crystal	symmetry	system	theory	remark	result	expt.
VGaSb (0001) surface	P3₁12	film 11.6 angstroms in thickness	PBEsol	-	workfunction 4.23 eV	-
Mn₃Fe₂RuAs₃	Amm2	-	LDA	doubtful: it includes the strain energy of another functional's geometry	E_form -0.05 eV/atom	-
MoRuAl₄	Cmmm	Zn_Al (next to 9 Al, 2 Mo and 3 Ru), site fraction 1/24	MACE-MPA-0 (machine-learned potential)	-	substitutional energy 0.92 eV	-
Li2RuSb2	Cmcm	-	PBEsol	-	theoretical energy band gap 0.00 eV	-
Fe2TeO6	P42/mnm	Se substituting for Te, 1 in 4	PBE	not the ground state	unit cell dimension a 4.660 angstrom; c-axis lattice parameter 8.943 angstrom; mean distance between the dopant and its 6 nearest neighbours 1.946 angstrom; volumetric strain based on volume per atom -0.900 %	-
SiGe2	C2221	-	GLLB-SC	-	theoretical energy band gap 1.24 eV	-
LaIn₃	Pm-3m	Sb_In, 8.33% Sb-doped	revPBE	-	near-Fermi-level density of states (DOS, window half-width ≈ 0.4 eV) 0.520 states/eV per atom	-
Fe2PtNi9	P-3m1	-	EAM (force field)	-	lowest optical-branch frequency at the BZ center (negative for an imaginary mode) 85.13 1/cm	-
PdPtTe₂ (11-20) surface	R3m	film 6.0 angstroms in thickness	PBE	-	surface energy 0.41 J m-2	-
ordered WS₁.₅Se₀.₅	P3m1	V_S⁰ (site 3 of 3), 24 atoms per supercell, pure elements as reference	LDA	doubtful: it includes the strain energy of another functional's geometry	formation energy E_f 3.96 eV	-
BZO	P4/mmm	V_O⁰ (site 2 of 2), 30-atom simulation cell, +1.5% equibiaxial strain parallel to (001)	PBE	-	mean outward relaxation of the nearest neighbours around the defect 0.032 angstrom; maximum host-atom displacement Δr_max 0.127 angstrom	-
ordered Cd₀.₂Mg₀.₈O	Cm	-	SevenNet-0 (machine-learned potential)	-	bulk modulus B_0 108 GPa	-
NbWSe₄	P-6m2	vanadium-for-W substitution, site fraction 1/4	PET-OMAD-S (machine-learned potential)	doubtful: it includes the strain energy of another functional's geometry	substitutional energy -0.56 eV	-
ordered Sn₀.₂₅Ge₀.₇₅C	Pm	Li_Ge (site 1 of 3), site fraction 1/12	r2SCAN	-	substitutional energy 0.84 eV	-
Ti₃Ge₂Si₄	C222	-	rSCAN	doubtful: it includes the strain energy of another functional's geometry	E_form -0.45 eV/atom	-
xenotime-type scandium arsenate	-	-	PBEsol	-	ε_s 13.2	-
RhPb₂ (101) surface	I4/mcm	film 6.6 angstroms in thickness	r2SCAN	-	workfunction 4.00 eV	-
TiW₇	Cmmm	-	r²SCAN+D3(BJ)-ATM	-	near-Fermi-level density of states (DOS, window half-width ≈ 0.4 eV) 0.543 states/eV per atom	-
HfZr3O8	Pmm2	Nb substituting for Zr (site 2 of 2), 1 in 12	PBE	doubtful	largest atomic spin magnetic moment 0.444 μB	-
NbAlN₂	P-3m1	Nb_Al⁰, +2.4% biaxial strain in the (0001) plane of the ordered structure, 36-atom supercell	PBE	-	near-Fermi-level density of states (DOS, window half-width ≈ 0.4 eV) 0.333 states/eV per atom	-
ordered Mg₀.₅Zn₀.₅F₂ (100) surface	Cmmm	film 6.7 angstroms in thickness	PBE	-	electron affinity 4.82 eV	-
TiZrNTe₂	R3m	nanosheet, layer number N = 1	LDA	doubtful: it includes the strain energy of another functional's geometry	E_form -1.21 eV/atom	-
Li₃Cl₂Br	C2/m	Te_Br, site fraction 1/5	HSE06@PBE	-	theoretical max. energy gap near E_F 3.617 eV; theoretical energy gap between occupied and unoccupied states 1.577 eV; net spin magnetisation per cell 1 μB; largest atomic spin magnetic moment 0.317 μB	-
B1 zinc(II) oxide	-	-	HSE06	-	theoretical max. energy gap near E_F 2.665 eV; theoretical energy gap between occupied and unoccupied states 2.665 eV	ZnO (phase not stated): band gap 3.37 eV (direct, bulk, approximate)
MgCd₃S₂Se₂ (010) surface	Cm	film 4.2 angstroms in thickness	PBEsol	-	surface energy 0.35 J m-2	-
Ga₃PAsSb	P3m1	Te_Sb, 25% Te-doped	PBEsol	-	near-Fermi-level density of states (DOS, window half-width ≈ 0.4 eV) 0.150 states/eV per atom	-
CsAlO2	I41/amd	Si substituting for Al, under -1% of biaxial strain in the (001) plane, 1 in 8	PBE	doubtful: it includes the strain energy of another functional's geometry	substitutional energy 3.36 eV	-
WMoS4	P-6m2	Ta substituting for W, 1 in 4	PBEsol	doubtful: it includes the strain energy of another functional's geometry	substitutional energy -0.55 eV	-
epsilon-Ag₃Sn (100) surface	-	film 4.9 angstroms in thickness	r²SCAN+D3(BJ)+SOC	-	workfunction 4.37 eV	-
karrooite (magnesium dititanate)	Cmcm	-	HSE06	-	theoretical energy band gap 4.43 eV	band gap 3.4 eV (pseudobrookite)
TiNb2N3	Cmcm	-	r2SCAN	-	near-Fermi-level density of states (DOS, window half-width ≈ 0.4 eV) 0.369 states/eV per atom	-
CdCl2	R-3m	sheet, 3 layers	PBE+D3(BJ)	-	theoretical smallest direct gap 3.642 eV	bulk CdCl2 (R-3m): band gap 6.4 eV (single crystal, near-normal-incidence reflectance)